{"compound": "zinc-blende HgSe", "space_group": "F-43m, #216", "method": "r²SCAN+rVV10", "rigidity modulus [GPa]": 13, "Young's modulus E [GPa]": 35, "experiment": "shear modulus = 14.8 GPa (isotropic average of measured elastic constants)"}
{"compound": "orthorhombic La2CoO4", "space_group": "Cmce", "method": "r²SCAN+U", "largest atomic magnetic moment [μ_B]": 2.48, "μ_0M [T]": 0.00, "energy change from FM to the most stable non-FM ordering [meV per magnetic atom]": -80, "experiment": "ordered moment = 2.9 μB (for Co)"}
{"compound": "NiLa2SrTe5", "space_group": "Pmmm, #47", "method": "r2SCAN", "net magnetic moment μ [μ_B/atom]": 0.0}
{"compound": "Nb5Co4Ge", "space_group": "C2/m", "method": "r2SCAN", "crystallographic density D_x [g/cm³]": 8.81, "decomposition energy ΔE_d (compound minus competing phases) [meV atom⁻¹]": 61, "cohesive energy of the solid [eV/atom]": 5.68, "electronic density of states at the Fermi level N(E_F) [per eV per atom]": 0.80}
{"compound": "Sc3Hf4N8", "space_group": "C2/m", "method": "r2SCAN", "rigidity modulus [GPa]": 168, "Young's modulus E [GPa]": 403}
{"compound": "CuMnSBr", "space_group": "Pmn21", "method": "r²SCAN+U+rVV10", "volume [A^3/atom]": 22}
{"compound": "PdCoSr", "space_group": "P4mm, #99", "method": "r2SCAN", "crystallographic density D_x [g/cm³]": 6.86, "decomposition energy ΔE_d (compound minus competing phases) [meV atom⁻¹]": 88, "cohesive energy of the solid [eV/atom]": 3.86, "electronic density of states at the Fermi level N(E_F) [per eV per atom]": 0.44}
{"compound": "YFe2AlC", "space_group": "Cmcm", "method": "r2SCAN", "rigidity modulus [GPa]": 62, "Young's modulus E [GPa]": 160}